DFT results

## ZnTeO₄ [F4̄3m]
PBEsol results
vL (polycrystal): 5.221 km/s
shear sound speed (polycrystalline): 1.624 km/s
θD from the mean sound velocity: 185.3 K

## Ga₅NP₃As [Imm2]
r²SCAN results
vL (polycrystal): 6.097 km/s
shear sound speed (polycrystalline): 3.558 km/s
θD from the mean sound velocity: 443.2 K

## RbSb₂ [Fd3̄m], same cell size and shape as KSb₂
PET-OMAD-S (machine-learned potential) results
vL (polycrystal): 3.317 km/s
shear sound speed (polycrystalline): 1.771 km/s
θD from the mean sound velocity: 187.8 K

## MgCu2-type ThRu₂
PET-OMat-S (machine-learned potential) results
vL (polycrystal): 3.674 km/s
shear sound speed (polycrystalline): 0.720 km/s
θD from the mean sound velocity: 92.08 K

## fcc Fe [Fm3̄m]
PBE results
remark: not the ground state; doubtful
vL (polycrystal): 6.480 km/s
shear sound speed (polycrystalline): 4.003 km/s
θD from the mean sound velocity: 599.6 K
experiment: Fe (Im-3m): longitudinal speed of sound 5.85 km/s (plate (bulk) velocity), transverse speed of sound 3220 m/s; Fe (phase not stated): Debye temperature 453 K (calorimetric, average over temperature range)

## cuprite (Cu₂O)
PBEsol results
remark: doubtful
vL (polycrystal): 4.938 km/s
shear sound speed (polycrystalline): 0.811 km/s
θD from the mean sound velocity: 118.9 K
experiment: longitudinal speed of sound 4.5 km/s (single crystal), Debye temperature 188 K

## Ni₇Ru [Fm3̄m]
MACE-MPA-0 (machine-learned potential) results
vL (polycrystal): 6.091 km/s
shear sound speed (polycrystalline): 3.225 km/s
θD from the mean sound velocity: 477.2 K

## face-centered cubic Cu
LDA results
remark: doubtful
vL (polycrystal): 5.431 km/s
shear sound speed (polycrystalline): 2.593 km/s
θD from the mean sound velocity: 391.8 K
experiment: longitudinal speed of sound 5.01 km/s (approximate), transverse speed of sound 2.27 km/s (298 K), Debye temperature 315 K (3-layer polytype, calorimetric, Debye curve fitted where Cm = half of 3R)

## L12 Pt₃Ag [Pm3̄m]
PET-MAD-S 1.6 (machine-learned potential) results
vL (polycrystal): 3.752 km/s
shear sound speed (polycrystalline): 1.589 km/s
θD from the mean sound velocity: 213.7 K

## PbSe [Fm-3m], at 4 GPa
WC results
vL (polycrystal): 3.712 km/s
shear sound speed (polycrystalline): 2.004 km/s
θD from the mean sound velocity: 221.9 K
experiment: PbSe (Fm-3m) at ambient pressure: Debye temperature 138 K (200 K, calorimetric); PbSe (NaCl type, Fm-3m) at ambient pressure: longitudinal speed of sound 3220 m/s, transverse speed of sound 1760 m/s, or 1.76 km/s

## half-Heusler YPtBi
r²SCAN results
vL (polycrystal): 3.812 km/s
shear sound speed (polycrystalline): 2.056 km/s
θD from the mean sound velocity: 233.3 K
experiment: Debye temperature 222 K (single crystal, calorimetric, relaxation calorimetry)

## Sr₂ZrSnO₆ [Fm3̄m]
MACE-MPA-0 (machine-learned potential) results
vL (polycrystal): 6.841 km/s
shear sound speed (polycrystalline): 3.910 km/s
θD from the mean sound velocity: 533.4 K